{"formula": "epsilon-Fe3Ge", "case": "-3.6% biaxial strain in the (0001) plane", "xc": "MS2", "volume per atom [Å3/atom]": 11.1, "lab value": "unstrained Fe3Ge (P63/mmc): volume 12.21 Å³/atom (diffraction)"}
{"formula": "In7PAs4Sb2", "sg": "R3m", "xc": "PET-OMat-S (machine-learned potential)", "volume per atom [Å3/atom]": 31.1}
{"formula": "niobium monosulfide (NbS)", "sg": "P-6m2", "case": "+2.25% biaxial strain in the (0001) plane", "xc": "HSE", "volume per atom [Å3/atom]": 15.7, "lab value": "unstrained NbS (P-6m2): volume 15.55 Å³/atom (diffraction)"}
{"formula": "SrMnBi2", "sg": "I-4m2", "xc": "SevenNet-l3i5 (machine-learned potential)", "volume per atom [Å3/atom]": 30.4, "lab value": "SrMnBi2 (I4/mmm): volume 30.32 Å³/atom (diffraction)"}
{"formula": "Al4GeO4", "sg": "Cmc21", "xc": "r²SCAN", "volume per atom [Å3/atom]": 15.5}
{"formula": "Cd3Hg2Se4Te", "sg": "R3m", "xc": "BEEF-vdW", "volume per atom [Å3/atom]": 32.4}
{"formula": "Ti2Ta3V3", "sg": "Immm", "case": "at 5 GPa", "xc": "PET-OMat-S (machine-learned potential)", "volume per atom [Å3/atom]": 15.7}
{"formula": "manganese disilicide (MnSi2)", "sg": "P4/mmm", "xc": "GGA-PBEsol", "volume per atom [Å3/atom]": 13.0}
{"formula": "ScLiO2", "sg": "P63/mmc", "xc": "r²SCAN", "volume per atom [Å3/atom]": 12.6}
{"formula": "Ga4Te2SeS", "sg": "Pm", "case": "+1% uniaxial strain along [010]", "xc": "rev-vdW-DF2", "volume per atom [Å3/atom]": 27.3}
{"formula": "Sc2SnO", "sg": "P63/mmc", "xc": "LDA", "volume per atom [Å3/atom]": 15.8}
{"formula": "Cr2Co8In5Ga", "sg": "I4/mmm", "xc": "GGA-PBEsol", "volume per atom [Å3/atom]": 13.3}
{"formula": "CdAuF5", "sg": "P-1", "case": "-0.75% biaxial strain in the (001) plane", "xc": "GGA-PBEsol", "volume per atom [Å3/atom]": 16.4}
{"formula": "TaRh", "sg": "Pmma", "xc": "HSEsol", "volume per atom [Å3/atom]": 15.2}
{"formula": "VPd3", "sg": "Pm-3m", "case": "+0.5% biaxial strain in the (001) plane", "xc": "MACE-MPA-0 (machine-learned potential)", "volume per atom [Å3/atom]": 15.0, "lab value": "unstrained VPd3 (I4/mmm): volume 14.34 Å³/atom (diffraction)"}
{"formula": "pyrochlore-type lanthanum zirconate", "case": "-2% biaxial strain in the (001) plane", "xc": "HSE", "volume per atom [Å3/atom]": 13.9, "lab value": "unstrained La2Zr2O7 (Fd-3m): volume 14.26 Å³/atom (diffraction)"}
{"formula": "Y2Pd6Al", "sg": "C2/m", "xc": "MACE-MPA-0 (machine-learned potential)", "volume per atom [Å3/atom]": 18.3}
{"formula": "YScAlIn3Te6", "sg": "C2", "case": "C2 order with 47% unlike pairs", "xc": "GGA-PBEsol", "volume per atom [Å3/atom]": 30.1}
{"formula": "Sr4Te3", "sg": "R-3m", "case": "-0.8% uniaxial strain along [1-100]", "xc": "r²SCAN", "volume per atom [Å3/atom]": 41.3}
{"formula": "vanadium monotelluride (VTe)", "sg": "Cmcm", "xc": "MACE-MPA-0+D3(BJ) (machine-learned potential)", "volume per atom [Å3/atom]": 20.3, "lab value": "VTe (P63/mmc): volume 20.61 Å³/atom (diffraction)"}
{"formula": "Rh2Ir3Pt3", "sg": "C222", "xc": "PET-OMAD-S (machine-learned potential)", "volume per atom [Å3/atom]": 14.2}
{"formula": "LaCoIrAsP", "sg": "C222", "xc": "PET-OMat-S (machine-learned potential)", "volume per atom [Å3/atom]": 18.0}
{"formula": "Mn2Co3Si", "sg": "P-3m1", "xc": "GGA-PBEsol", "volume per atom [Å3/atom]": 10.9}
{"formula": "Ba2SnGeO6", "sg": "P4/mmm", "case": "-1.2% biaxial strain in the (001) plane", "xc": "MACE-MPA-0 (machine-learned potential)", "volume per atom [Å3/atom]": 13.4}
{"formula": "RhAgCuAl5", "sg": "P3m1", "xc": "MS-PBEl", "volume per atom [Å3/atom]": 15.6}
{"formula": "GaInPAs", "sg": "Ima2", "xc": "r²SCAN", "volume per atom [Å3/atom]": 24.2}
{"formula": "vanadium oxytrifluoride (VOF3)", "sg": "Aem2", "xc": "rev-vdW-DF2", "remark": "doubtful", "volume per atom [Å3/atom]": 12.7, "lab value": "VOF3 (P21/c): volume 13.02 Å³/atom (183 K, diffraction)"}
{"formula": "LiTaTe2", "sg": "P63/mmc", "xc": "r²SCAN", "volume per atom [Å3/atom]": 22.8}
{"formula": "AuCoO2", "sg": "P63/mmc", "xc": "r2SCAN+rVV10", "volume per atom [Å3/atom]": 10.8}
{"formula": "divanadium phosphide (V2P)", "sg": "Pnma", "xc": "GGA-PBEsol", "volume per atom [Å3/atom]": 12.4}
{"formula": "GaAlNBi", "sg": "Pmn21", "xc": "r2SCAN+rVV10", "volume per atom [Å3/atom]": 19.8}
{"formula": "silicon (Si)", "sg": "C2/m", "xc": "r²SCAN", "volume per atom [Å3/atom]": 21.0, "lab value": "Si (Fd-3m): volume 20.02 Å³/atom (diffraction)"}